r²SCAN+D3(BJ)-ATM predicts that Zr3S3Se2Te in Cm (-0.75% biaxial strain in the (001) plane) has an energy relative to the unstrained cell of 1.345 meV/atom and a mean in-plane stress, positive in tension of -1.036 GPa. PET-OMat-S (machine-learned potential) predicts that CaPtCu2 in R3m (remark: without LO-TO splitting) has a top optical phonon of 230 cm⁻¹. B3PW91 gives RbKCdO2 in I4mm a calculated smallest direct gap of 3.409 eV. HSE06 gives Be2Cd2STe3 in Pmm2, #25 an energy of formation of -0.54 eV per atom. PBEsol gives the Ti-Cr-Al compound TiCr3Al2 in P4/mmm, #123 a density of 5.211 g/cm³, a mean distance to the nearest neighbour of 2.606 Å, a lattice constant a of 3.013 Å, a lattice constant c of 9.047 Å and a mean distance from the Cr site to its 8 nearest neighbours of 2.610 Å. PBEsol gives Au2GeS3 in Cc, #9 a volume of 21.6 Å³ per atom. PET-MAD-S 1.6 (machine-learned potential) gives A15 V3Sn in Pm-3n a volume of 15.0 Å³ per atom. When it is measured, the volume is 15.35 Å³/atom (diffraction). PBEsol predicts that L12 ScAl3 in Pm-3m has a density of states within about 0.4 eV of the Fermi level of 0.329 states/eV per atom, a shear modulus (Hill average) of 75.42 GPa, a Young's modulus (Hill average) of 177.7 GPa, an elastic constant C11 of 189.6 GPa, an elastic constant C12 of 43.08 GPa and an elastic constant C44 of 76.88 GPa. In the lab, it shows a shear modulus of 68.4 GPa (polycrystal, ultrasonic pulse echo) and a Young's modulus of 164.2 GPa (polycrystal, ultrasonic pulse echo).